Computed values

[MEAM (force field)] hcp Pd [P6_3/mmc, #194]: bulk elastic modulus = 195 GPa [measured: Pd (fcc, Fm-3m): bulk modulus 187 GPa (298 K, annealed)]
[PBE] MgLiSn [F-43m, #216]: bulk elastic modulus = 34 GPa
[PBE] Al2AsSb [R3m, #160]: bulk elastic modulus = 56 GPa
[PET-OMat-S (machine-learned potential)] CuCo2MnGe2 [P-3m1]: bulk elastic modulus = 148 GPa
[SevenNet-0 (machine-learned potential)] NbNH [Pmn2_1, #31]: bulk elastic modulus = 177 GPa
[PBE+D3(BJ)] AsSbSe3 [R3m, #160]: bulk elastic modulus = 43 GPa
[SevenNet-l3i5 (machine-learned potential)] CoNiAl [I4mm] (remark: doubtful: it relaxed to a cell whose proportions differ from the given one's by over 8%): bulk elastic modulus = 172 GPa
[MACE-MPA-0 (machine-learned potential)] Zn4S2SeTe [P3m1]: bulk elastic modulus = 54 GPa
[PET-OMat-S+D3(BJ) (machine-learned potential)] TaNbAs2O10 [Pm, #6]: bulk elastic modulus = 117 GPa
[PET-OMAD-S (machine-learned potential)] WSiC2 [Cm]: bulk elastic modulus = 226 GPa
[PBE] MgScS2I [I-4m2, #119]: bulk elastic modulus = 49 GPa
[PET-OMat-S (machine-learned potential)] CrTi6C4Zr [P-6m2, #187]: bulk elastic modulus = 153 GPa
[PBEsol] Sr2BiFeO6 [Fm-3m, #225] (remark: not the ground state; doubtful): bulk elastic modulus = 130 GPa
[MACE-MPA-0 (machine-learned potential)] Zn3CdSnSiO8 [R3m, #160]: bulk elastic modulus = 151 GPa
[PET-OMAD-S (machine-learned potential)] GaAlP2 [P3m1, #156], on the lattice of GaAlAs2: bulk elastic modulus = 48 GPa
[SevenNet-l3i5 (machine-learned potential)] CaZnO2 [P-4m2]: bulk elastic modulus = 90 GPa
[PBEsol] cubic perovskite LiNbO3: bulk elastic modulus = 196 GPa [measured: LiNbO3 (R3c): bulk modulus 115.4 GPa (single crystal, 298 K, constant E, Reuss value from measured single-crystal elastic constants)]
[PET-OMat-S+D3(BJ) (machine-learned potential)] Cu4SiCS6 [C2, #5]: bulk elastic modulus = 62 GPa
[MACE-MPA-0 (machine-learned potential)] Co [Fm-3m]: bulk elastic modulus = 206 GPa [measured: bulk modulus 182 GPa (300 K)]
[rev-vdW-DF2] BN [P-6m2, #187]: bulk elastic modulus = 140 GPa [measured: BN (4-coordinate): bulk modulus 369 GPa]
[LDA] CuCdS2 [P-4m2, #115]: bulk elastic modulus = 89 GPa
[PBE] In5GaAlN7 [R3m, #160]: bulk elastic modulus = 134 GPa
[MACE-MPA-0 (machine-learned potential)] VWCrN3 [P3m1, #156]: bulk elastic modulus = 290 GPa
[PBEsol] rosiaite-type NiSb2O6 [P-31m]: bulk elastic modulus = 147 GPa
[PET-OMAD-S (machine-learned potential)] LuIn3 [Pm-3m, #221]: bulk elastic modulus = 62 GPa
[PBE] YScSn [I4/mmm, #139]: bulk elastic modulus = 64 GPa
[PBEsol] Mn4N [Pm-3m] (remark: doubtful): bulk elastic modulus = 254 GPa
[MACE-MPA-0 (machine-learned potential)] Ca3NP [Pm-3m]: bulk elastic modulus = 69 GPa
[PBEsol] TiAl3 [Pmm2]: bulk elastic modulus = 104 GPa [measured: TiAl3 (I4/mmm): bulk modulus 97 GPa (ultrasonic pulse echo)]
[PET-OMAD-S+D3(BJ) (machine-learned potential)] In4SeS3 [P3m1, #156]: bulk elastic modulus = 38 GPa
[r²SCAN+rVV10] alpha-GeSe [Pnma, #62]: bulk elastic modulus = 28 GPa [measured: bulk modulus 37.9 GPa]
[PBEsol] In2AsSb [P-4m2, #115]: bulk elastic modulus = 48 GPa